Computed values

Experimentally, Cu2S (orthorhombic) has a formation enthalpy of -79.5 kJ/mol (298 K). We ran HSEsol on tetragonal chalcocite (Cu₂S) and found that its formation energy is -0.29 eV/atom.
We ran G0W0 with spin-orbit coupling on rhombohedral CdGa₄Sb₄Se [R3m] and found that its calculated band gap is 0.41 eV.
When hexagonal Mn₆Si₂B (112̄0) [P6̄2m] is calculated with DFT-r2SCAN, the surface energy is 1.94 J/m2.
We ran DFT-r2SCAN on orthorhombic LaBS₃ [Pna2₁] and found that its magnetic moment is 0.00 μB/atom.
We ran phonons at Γ and the response to a field (r²SCAN+U+rVV10) on rhombohedral ZrSnO₃ [R3̄] and found that its static permittivity, as AMSET was given it is 15.7 and its polar phonon's effective energy is 70 meV.
When monoclinic InTaO₄ is calculated with r²SCAN+rVV10, the magnetic moment is 0.00 μB/atom.
We ran r²SCAN+rVV10 on orthorhombic C₆O₃N₆ [P2₁2₁2₁] and found that its density is 1.60 g/cm³, its energy above competing phases is 260 meV/atom and its cohesive energy is 5.75 eV/atom.
We ran DFT-r2SCAN on rhombohedral Ti₃Co₄Cu (0001) [R3̄m] and found that its work function is 4.61 eV.
We ran DFT-r2SCAN on monoclinic MnTi₂S₆ [C2/m] and found that its density is 3.10 g/cm³, its energy above competing phases is 22 meV/atom and its cohesive energy is 4.61 eV/atom.
Experimentally, BaTa2O6 (hexagonal, P6/mmm) has a density of 7.65 g/cm³ (experimental density). We ran DFT-r2SCAN on orthorhombic BaTa₂O₆ [Cmcm] and found that its density is 8.03 g/cm³, its energy above competing phases is -45 meV/atom and its cohesive energy is 7.17 eV/atom.
When monoclinic Bi₂CuFeO₆ [P2₁/c] is calculated with r²SCANh, the calculated band gap is 0.98 eV.
Experiment gives BiSb3Te6 (alloy, R-3m) a band gap of 0.17 eV (FTIR absorption edge). When rhombohedral BiSb₃Te₆ [R3m] is calculated with DFT-HSE06, the calculated band gap is 0.54 eV.
When the (110) surface of Co2VAl [Fm-3m] is calculated with DFT-r2SCAN, the surface energy is 2.68 J/m2.
We ran Meep, on r²SCAN on V6AlSn [P4/mmm] and found that its wire-grid extinction ratio at 365 nm is 34.7 dB and its wire-grid transmittance at 365 nm is 66 %.
We ran DFT-r2SCAN on Cr [Im-3m] and found that its formation energy is 0.00 eV/atom.
We ran r²SCAN+rVV10 on Hf2Sb3Te [Pnnm] and found that its width of the hyperbolic range of photon energy is 0.00 eV, its chroma C* is 1, its lightness L* is 75, its redness a* is 1, its yellowness b* is -1 and its least plasma energy over polarisations is 1.67 eV.